First-principles data

HfTi7S8 (space group P-6m2); PET-MAD-S 1.6 (machine-learned potential); cell volume per atom: 15.2 Å³ per atom
Cd2SeO (space group P-4m2, #115); PBEsol; G_H: 13.73 GPa; VRH-averaged elastic modulus E: 38.66 GPa; elastic modulus C11: 107.9 GPa; elastic modulus C12: 75.66 GPa; elastic modulus C13: 63.60 GPa; elastic modulus C33: 63.76 GPa
Cu2CdSiSSe3 (space group Cm); PBEsol; G_H: 26.33 GPa; VRH-averaged elastic modulus E: 70.53 GPa; isotropic Poisson ratio (VRH): 0.339; longitudinal wave velocity of the polycrystalline aggregate: 4.529 km/s; polycrystalline shear wave velocity: 2.235 km/s
Pt2GeSi2 (space group P63/mmc, #194); BEEF-vdW; formation energy: -0.41 eV atom⁻¹
C2H8ClN5O (space group P-1, #2), -4.5% [001] uniaxial strain; HSE06+D3(BJ); computed band-gap energy: 5.92 eV
Ca2LaPt2PdGa3 (space group Amm2), at 9 GPa; HSE12; computed band-gap energy: 0.00 eV
Sc2CrNi9 (space group P4/mmm, #123); AM05; D(E) averaged from about 0.4 eV below to about 0.4 eV above E_F: 0.841 states/eV per atom; electron spin polarization in an energy window around E_F: 29.91 %; max. atomic spin moment m_s: 1.117 μB
Ba2ScNbO6 (space group Amm2, #38); PBEsol; cell volume per atom: 13.9 Å³ per atom
Fe2B (space group I4/mcm, #140), external pressure of 4.5 GPa; rSCAN; net magnetization: 1.54 μB per atom; vs experimental value: Fe2B (I4/mcm) at ambient pressure: saturation moment per atom 1.27 μB (0 K, absolute saturation)
CoNi (space group Pm-3m); EAM (force field); cell volume per atom: 12.5 Å³ per atom
gray As (space group R-3m), at 0.5 GPa; rev-vdW-DF2; cell volume per atom: 21.7 Å³ per atom; vs experimental value: As (R-3m) at ambient pressure: volume 21.53 Å³/atom (diffraction)
TaCoIrAl5 (space group P2, #3), chemically ordered, P2; HSE06; computed band-gap energy: 0.00 eV
Ca3SiO5 (space group I4/mcm, #140); rigid-ion Morse (force field); incompressibility: 97 GPa
AsCl5 (space group P63/mmc); r²SCAN; CBM effective mass: 0.61 m_0
CaSn2S3 (space group I4/mmm, #139); HSE06; formation energy: -0.98 eV atom⁻¹
Al4B2P5Sb (space group P3m1, #156); PET-OMat-S (machine-learned potential); cell volume per atom: 18.8 Å³ per atom